Calculated properties

## Cd2SnK2Te4 in C2/m
EV93 results
mean electronic relative permittivity: 7.353
long-wavelength refractive index (mean over directions): 2.712

## Zn2SiO4-III in Pnma, +0.5% biaxial strain in the (010) plane
r²SCAN+D3(BJ)-ATM results
mean electronic relative permittivity: 2.992
long-wavelength refractive index (mean over directions): 1.730
experimental value: unstrained Zn2SiO4 (willemite): refractive index 1.691 (natural mineral)

## Zn4As2IBr in I-4
r²SCAN+D3(BJ) results
mean electronic relative permittivity: 6.697
long-wavelength refractive index (mean over directions): 2.588

## Rb4HICl2 in Cmmm
DFT-PBEsol results
mean electronic relative permittivity: 2.673
long-wavelength refractive index (mean over directions): 1.635

## Zn3HgCd2S6 in P3m1, biaxial ε_∥ = +1%, (10-10) plane
DFT-PBEsol results
remark: doubtful
mean electronic relative permittivity: 6.941
long-wavelength refractive index (mean over directions): 2.635

## Gd2S3-type scandium(III) oxide
r²SCAN+D3(BJ)-ATM results
mean electronic relative permittivity: 5.148
long-wavelength refractive index (mean over directions): 2.269
experimental value: Sc2O3 (Ia-3): electronic permittivity 4 (square of refractive index), refractive index 1.91

## CaAs2N4 in Cc
r²SCAN+D4 results
mean electronic relative permittivity: 4.710
long-wavelength refractive index (mean over directions): 2.170

## CoLaPoO6 in P312, +4.5% biaxial strain in (0001), no Poisson relaxation
DFT-r2SCAN results
remark: doubtful
mean electronic relative permittivity: 6.537
long-wavelength refractive index (mean over directions): 2.557

## SnLiNaO3 in C2
DFT-PBEsol results
mean electronic relative permittivity: 3.234
long-wavelength refractive index (mean over directions): 1.798

## RbIF6 in R-3, using the CsIF6 cell parameters
HLE16 results
mean electronic relative permittivity: 1.977
long-wavelength refractive index (mean over directions): 1.406
birefringence (extraordinary less ordinary index): 0.021

## SbSO3F in P21/m
DFT-PBEsol results
mean electronic relative permittivity: 3.450
long-wavelength refractive index (mean over directions): 1.857

## Zn5CdTe6 in P31m
DFT-r2SCAN results
mean electronic relative permittivity: 7.622
long-wavelength refractive index (mean over directions): 2.761

## yttrium monoaluminate in P63cm
DFT-r2SCAN results
mean electronic relative permittivity: 3.537
long-wavelength refractive index (mean over directions): 1.881
birefringence (extraordinary less ordinary index): -0.043
experimental value: YAlO3 (Pnma): size of the birefringence 0.017 (single crystal, at 589 nm); YAlO3 (orthorhombic distorted perovskite (Pbnm), Pnma): electronic permittivity 3.7 (single crystal, along c, 300 K, spectroscopic ellipsometry); YAlO3 (orthorhombic, Pnma): refractive index 1.938 (single crystal, at 589 nm, birefringent)

## gallium orthotantalate in F-43m
AM05 results
mean electronic relative permittivity: 2.324
long-wavelength refractive index (mean over directions): 1.524
birefringence (extraordinary less ordinary index): 0.000

## Ti2MgSrO6 in Fm-3m
r²SCAN+D3(BJ) results
mean electronic relative permittivity: 5.598
long-wavelength refractive index (mean over directions): 2.366
birefringence (extraordinary less ordinary index): 0.000

## TeS in P1
DFT-PBEsol results
remark: doubtful
mean electronic relative permittivity: 21.87
long-wavelength refractive index (mean over directions): 4.676

## diyttrium triselenide in C2/m
DFT-PBEsol results
mean electronic relative permittivity: 7.605
long-wavelength refractive index (mean over directions): 2.758

## tausonite (strontium titanium oxide)
DFT-PBEsol results
mean electronic relative permittivity: 6.308
long-wavelength refractive index (mean over directions): 2.511
birefringence (extraordinary less ordinary index): 0.000
experimental value: electronic permittivity 6.1 (refractive index squared), refractive index 2.38 (cubic, at 656.3 nm); SrTiO3 (phase not stated): size of the birefringence 0.0024 (single crystal, fully 18O-substituted, approximate low-temperature maximum, under 1.40 kV/cm along [110], rotating analyzer)

## NaLiAg2HfS4 in P-42m
r²SCAN+D3(BJ) results
mean electronic relative permittivity: 4.183
long-wavelength refractive index (mean over directions): 2.045
birefringence (extraordinary less ordinary index): -0.174

## NbTaGa2O8 in Cm
r²SCAN+D3(BJ) results
mean electronic relative permittivity: 4.084
long-wavelength refractive index (mean over directions): 2.021

## In2Cd5S8 in I-4m2
DFT-PBEsol results
remark: doubtful
mean electronic relative permittivity: 6.295
long-wavelength refractive index (mean over directions): 2.509

## Mg2PN3 in Cmc21
r²SCAN+D3(BJ) results
mean electronic relative permittivity: 3.954
long-wavelength refractive index (mean over directions): 1.988

## tin monocarbide in P42/mnm
r²SCAN+D3(BJ) results
mean electronic relative permittivity: 8.770
long-wavelength refractive index (mean over directions): 2.962

## K4Br3Cl in Imm2
DFT-PBEsol results
mean electronic relative permittivity: 2.188
long-wavelength refractive index (mean over directions): 1.479

## TaLa2NaS3O3 in Pc
DFT-r2SCAN results
mean electronic relative permittivity: 5.316
long-wavelength refractive index (mean over directions): 2.306

## Pb2Cs2O3 in I213
DFT-PBEsol results
mean electronic relative permittivity: 4.809
long-wavelength refractive index (mean over directions): 2.193
birefringence (extraordinary less ordinary index): 0.000

## LaLu3Te4F4 in Imm2
DFT-PBEsol results
remark: doubtful
mean electronic relative permittivity: 9.030
long-wavelength refractive index (mean over directions): 3.005

## AuIn2ScO6 in P-1
SOGGA11 results
mean electronic relative permittivity: 5.612
long-wavelength refractive index (mean over directions): 2.369

## Ca2RbCsAsSb in P4mm
DFT-PBEsol results
mean electronic relative permittivity: 6.259
long-wavelength refractive index (mean over directions): 2.502
birefringence (extraordinary less ordinary index): -0.082

## Pb4Mg2Se5Te in P3m1
DFT-PBEsol results
mean electronic relative permittivity: 8.019
long-wavelength refractive index (mean over directions): 2.832

## Li2SrGeS2Se2 in C2, biaxial ε_∥ = -2%, (001) plane
r²SCAN+D3(BJ) results
mean electronic relative permittivity: 4.977
long-wavelength refractive index (mean over directions): 2.231

## BaCu2S2 in I41/amd, -1% biaxial strain in the (001) plane
DFT-PBEsol results
mean electronic relative permittivity: 6.327
long-wavelength refractive index (mean over directions): 2.515